Simulation summary

With DFT (PBEsol), we obtain for Zn<sub>3</sub>Mg<sub>2</sub>Se<sub>2</sub>Te<sub>3</sub> in #160 a theoretical lowest direct bandgap of 0.767 eV.
Calculations on Ag<sub>3</sub>V<sub>6</sub>O<sub>13</sub> in #12 with PBE+U yield a V/N of 12.1 Å^3/atom.
Calculations on ZnPbSSe in #156 (+3% strain along the [0001] axis, no transverse cell relaxation) with DFT-LDA yield a wavenumber of the lowest-lying optical phonon at the Brillouin zone centre (negative if imaginary) of 13.71 cm⁻¹.
Measurements on Cs2PdC2 (P-3m1) at ambient pressure find a volume of 29.02 Å³/atom (diffraction). With DFT (PBE), we obtain for Cs2PdC2 in P-3m1 (at 1 GPa) a V/N of 29.0 Å^3/atom.
When ZnLi (Fd-3m) is measured, the volume is 15.14 Å³/atom (diffraction). Calculations on ZnLi in #166 with PET-OMat-S (machine-learned potential) yield a V/N of 15.3 Å^3/atom.
Experimentally, unstrained Ta2O5 (α, orthorhombic (low)) has a density of 8.3 g/cm³. Calculations on Ta2O5 in Pmm2 (+0.8% uniaxial strain along [010]) with DFT (PBE) yield a lattice parameter a of 3.868 Å, a unit-cell edge length b of 7.476 Å, a lattice constant c of 6.210 Å, a ρ of 8.173 g cm⁻³, a mean nearest-neighbor separation of 1.951 Å and a shortest bond length from O to its first coordination sphere of 1.926 Å.
With rigid-ion Morse (force field), we obtain for SnZn<sub>2</sub>GeO<sub>6</sub> in #146 a B<sub>0</sub> of 165 GPa.
Calculations on HgCd<sub>2</sub>S<sub>3</sub> in #44 (ε<sub>biax</sub> = -1.5% in the (001) plane) with MACE-MPA-0+D3(BJ) (machine-learned potential) yield a strain-induced change in total energy of 1.071 meV atom⁻¹ and a mean in-plane normal stress in the tension-positive convention of -0.461 GPa.
Calculations on IrPtO4 in Cmmm (+1% uniaxial strain along [100]) with MACE-MPA-0 (machine-learned potential) yield a V/N of 11.3 Å^3/atom.
Calculations on SnSiO<sub>4</sub> in #5 with vdW-DF-cx yield a m<sub>h</sub>* (harmonic average over directions) of 1.948 m_0.
Calculations on matlockite-type BaFI in #129 (-0.8% [100] uniaxial strain) with PBEsol+D3(BJ) yield an effective mass of electrons of 0.45 m_0.
With r2SCAN+D3(BJ), we obtain for MoWNb<sub>2</sub>Se<sub>8</sub> in #25 (-2.25% [001] uniaxial strain) a V/N of 20.9 Å^3/atom.
With DFT (PBE), we obtain for ScGaN<sub>2</sub> in #156 a V/N of 13.3 Å^3/atom.
Calculations on Si<sub>2</sub>CN<sub>4</sub> in #41 (ε<sub>biax</sub> = -1.2% in the (001) plane) with DFT (PBEsol) yield a V/N of 13.1 Å^3/atom.
Calculations on VCoO<sub>4</sub> in #65 with CHGNet 0.3.0 (machine-learned potential) yield a shear modulus (VRH average) of 31.38 GPa, a VRH-averaged elastic modulus E of 80.73 GPa, a max. Γ phonon freq. (computed cell) of 562.8 cm⁻¹, a Poisson's ratio ν<sub>H</sub> in the Hill approximation of 0.286, a longitudinal sound velocity v<sub>l</sub> (polycrystalline) of 4.602 km/s and an aggregate shear-wave velocity V<sub>S</sub> of 2.517 km/s.
Calculations on SrNb3S6 in R3m with MACE-MPA-0 (machine-learned potential) (remark: without LO-TO splitting) yield a highest optical phonon frequency at Γ of 357 cm⁻¹.
Measurements on unstrained ZrSrN2 (R-3m) find a = 3.373, c = 17.676 Å (powder X-ray diffraction). Calculations on ZrSrN<sub>2</sub> in #166 (ε<sub>biax</sub> = -1.6% in the (0001) plane) with DFT-LDA yield a lattice parameter a of 3.263 Å, a lattice constant c of 17.62 Å, a ρ of 6.342 g cm⁻³, a mean nearest-neighbor separation of 2.311 Å, a shortest bond length from N to its first coordination sphere of 2.223 Å and a longest N–X distance (X = first-shell neighbor) of 2.223 Å.
Calculations on a sheet of AlInCdTe<sub>4</sub> with TPSS yield an electron affinity of 4.16 eV.
With MACE-MPA-0 (machine-learned potential), we obtain for Zn<sub>2</sub>HgMg<sub>3</sub>O<sub>6</sub> in #156 a wavenumber of the lowest-lying optical phonon at the Brillouin zone centre (negative if imaginary) of 23.07 cm⁻¹.
Calculations on Ta<sub>2</sub>Si<sub>3</sub>C<sub>5</sub> in #156 with DFT-LDA (remark: doubtful: it includes the strain energy of another functional's geometry) yield a heat of formation of -0.03 eV per atom.
In experiments on Nb2O5 (C2/c), the volume is 11.91 Å³/atom (diffraction). With PBE+D3(BJ), we obtain for niobia (Nb<sub>2</sub>O<sub>5</sub>) in #11 a V/N of 12.8 Å^3/atom.
Calculations on C15 Co<sub>2</sub>Sc with DFT (PBE) yield a DOS within ~0.2 eV of E<sub>F</sub> of 1.119 states/eV per atom, a spin polarization around the Fermi energy of -48.15 % and a maximum local spin moment of 1.090 μ_B.
Calculations on Ta<sub>2</sub>AsP in #187 with MACE-MPA-0 (machine-learned potential) yield a wavenumber of the lowest-lying optical phonon at the Brillouin zone centre (negative if imaginary) of 95.77 cm⁻¹.
Calculations on NbCrC<sub>2</sub> in #187 with PW91 yield a DOS within ~0.2 eV of E<sub>F</sub> of 0.582 states/eV per atom and a mean carrier speed at the Fermi energy of 2.993 10⁵ m/s.
Calculations on BaCaV2O6 in P4/mmm (spins alternating (001) planes) with DFT (PBE) (remark: doubtful) yield a maximum local spin moment of 0.285 μ_B.
Calculations on CoCu3 in C2/m with DFT (PBE) yield a DOS within ~0.2 eV of E<sub>F</sub> of 0.803 states/eV per atom, a mean carrier speed at the Fermi energy of 3.061 10⁵ m/s, a spin polarization around the Fermi energy of -55.33 % and a maximum local spin moment of 1.428 μ_B.
With DFT (PBEsol), we obtain for Mo<sub>3</sub>WTa<sub>2</sub>C<sub>6</sub> in #8 (+4.5% strain along the [001] axis, no transverse cell relaxation) a DOS within ~0.4 eV of E<sub>F</sub> of 0.441 states/eV per atom.
With DFT (PBEsol), we obtain for Ga<sub>3</sub>In<sub>3</sub>Sc<sub>2</sub>O<sub>12</sub> in #146 (remark: doubtful) a m<sub>h</sub>* (harmonic average over directions) of 2.916 m_0.
Calculations on GaPN<sub>2</sub>O in #8 with mBJ yield a theoretical lowest direct bandgap of 4.856 eV.
Calculations on Al2CS in P3m1 with DFT (PBEsol) yield a ρ of 2.650 g cm⁻³ and a lattice constant c of 6.026 Å.
Calculations on AuRbSe in #63 (ε<sub>biax</sub> = +4.5% in the (001) plane) with HSE06@PBE yield a theoretical energy gap of 2.56 eV.
Calculations on Al<sub>2</sub>GaInO<sub>6</sub> in #146 (ε<sub>biax</sub> = -3% in the (10-10) plane) with DFT (PBE) yield a strain-induced change in total energy of 20.97 meV atom⁻¹ and a mean in-plane normal stress in the tension-positive convention of -11.06 GPa.